BN (P-6m2), +0.75% shear strain between [1-100] and [0001] | HSE03 | theoretical band-gap energy: 5.43 eV; vs expt.: unstrained BN (P-6m2): optical gap 6.04 eV (deep-UV cryogenic micro-photoluminescence of the exciton)
HfTi2Se6, freestanding sheet, +1.2% in-plane uniaxial strain perpendicular to the shortest lattice vector | PBEsol | mean nearest-neighbor separation: 2.561 Å | thickness d from the bottommost to the topmost atom: 3.110 Å | shortest Hf–neighbor distance in the first coordination shell: 2.628 Å | maximum distance from Hf to its first-shell neighbors: 2.637 Å | resulting in-plane strain in the transverse direction: -0.310 %
AlB7N8 (Fmm2, orthorhombic) | HSE06@PBE | theoretical band-gap energy: 5.05 eV
InGaN2 (P3m1, trigonal), -3% axial strain in the [1-100] direction | PBE (remark: without LO-TO splitting) | highest optical phonon frequency at Γ: 628 cm^-1